Within PET-MAD-S 1.6 (machine-learned potential), niobium arsenide (I41md, #109) (+1.8% shear, axes [100] and [001]) (remark: without LO-TO splitting) is found to have a maximum zone-center phonon frequency (no LO-TO splitting) of 272 cm-1. Measurements on unstrained NbAs (non-centrosymmetric body-centred tetragonal (NbAs type), I41md) find a highest zone-centre phonon of 268.2 cm⁻¹ (single crystal, 300 K, polarized micro-Raman).